DFT results

According to MS2, sodium peroxide (space group P-62m, no. 189) has a V/N of 12.2 Å³/atom. In the lab, Na2O2 (P-62m) shows a volume of 12.40 Å³/atom (diffraction).

According to DFT (r2SCAN), sodium beta-alumina (space group P63/mmc, no. 194) has a V/N of 10.5 Å³/atom. When NaAl11O17 (P63/mmc) is measured, the volume is 10.53 Å³/atom (diffraction).

At the DFT (LDA) level, lanthanum calcium oxyborate (space group Cm, no. 8) shows a V/N of 12.3 Å³/atom. In the lab, it shows a volume of 13.01 Å³/atom (diffraction).

According to LAK, Al3Pd2Sm (space group P6/mmm, no. 191) has a V/N of 18.4 Å³/atom. Measurements on it find a volume of 17.76 Å³/atom (diffraction).

According to BLYP, tetragonal terbium phosphate has a V/N of 12.8 Å³/atom. Experiment gives it a volume of 12.13 Å³/atom (diffraction).

At the optB88-vdW level, KBO2 (space group R-3c) shows a V/N of 14.0 Å³/atom. When it is measured, the volume is 14.37 Å³/atom (diffraction).

At the HSEsol level, CsCl-type GaRu shows a V/N of 13.1 Å³/atom. Experimentally, it has a volume of 13.64 Å³/atom (diffraction).

According to LAK, GaS9SbSm4 (space group Aea2, no. 41) has a V/N of 24.0 Å³/atom. When it is measured, the volume is 22.52 Å³/atom (293 K, diffraction).